At the PBEsol level, RbCuTiN2 (P-4m2) shows an atomic volume of 16.4 Å³/atom.
According to PET-OMat-S (machine-learned potential), Th₂Sn₃Bi₃ (R3̄m) (uniaxially strained by +3% along [0001]) has an atomic volume of 29.5 Å³/atom.
According to TPSS, CuAsF₄ (R3̄m) has an atomic volume of 12.2 Å³/atom.
At the LDA level, cubic TiH₂ shows an atomic volume of 6.8 Å³/atom. As measured, it has a volume of 7.42 Å³/atom (diffraction).
According to PBEsol, Al₂B₂N₃As (P3m1) has an atomic volume of 10.3 Å³/atom.
According to PBE+D3(BJ), Sb2Se3 (Pnma) (-1.5% uniaxial strain along [010]) has an atomic volume of 26.2 Å³/atom. As measured, unstrained Sb2Se3 (Pnma) has a volume of 26.92 Å³/atom (diffraction).
According to PBEsol, sudburyite (PdSb) (P63/mmc) (started as P63/mmc) has an atomic volume of 20.2 Å³/atom. Experiment gives it a volume of 20.10 Å³/atom (diffraction).
At the PBE+D3(BJ) level, In₂Ga₂SSe₃ (P3m1) (uniaxially strained by +1.5% along [11̄00]) shows an atomic volume of 26.2 Å³/atom.
At the GFN1-xTB (tight binding) level, In3BN4 (P3m1) shows an atomic volume of 14.4 Å³/atom.
At the r2SCAN level, Ge₆SeTe₅ (Cm) (+1% (001) biaxial strain) shows an atomic volume of 27.6 Å³/atom.
At the r2SCAN level, PtCoGeSi (P21/m) shows an atomic volume of 13.9 Å³/atom.
According to PBE+D3(BJ), NbW₂MoSe₈ (P6̄m2) (-3% (0001) biaxial strain) has an atomic volume of 19.2 Å³/atom.
At the LDA level, ScLaBiAlO6 (R3) shows an atomic volume of 11.7 Å³/atom.
According to PBEsol, LaAlO₃ (P3m1) has an atomic volume of 13.0 Å³/atom. As measured, LaAlO3 (Pm-3m) has a volume of 11.11 Å³/atom (diffraction).
According to rigid-ion Morse (force field), TiSiO₄ (Cmmm) (uniaxially strained by -0.75% along [100]) has an atomic volume of 9.3 Å³/atom.
At the MACE-MPA-0 (machine-learned potential) level, Ba₃HfTi₂O₉ (P4/mmm) (uniaxially strained by +1% along [001]) shows an atomic volume of 13.8 Å³/atom.